First-principles data

formula, symmetry, system, measured, method, remark, result
Zn4TeSSe2, Pm, -, -, PBEsol, doubtful, εs 10.4
cadmium zinc oxide CdZnO2, R3m, "neutral Zn self-interstitial, 28-atom cell, from the pure elements", -, PBEsol, -, defect formation energy 1.02 eV
CaZn2Sb2, P-3m1, -, a = 4.441 Å, PBEsol, -, unit-cell edge length a 4.422 angstrom; lattice constant c 7.330 angstrom
barium titanium niobium oxide Ba2TiNbO6, Fm-3m, -, -, PBE, -, density of states within about 0.4 eV of the Fermi energy 0.213 states/eV per atom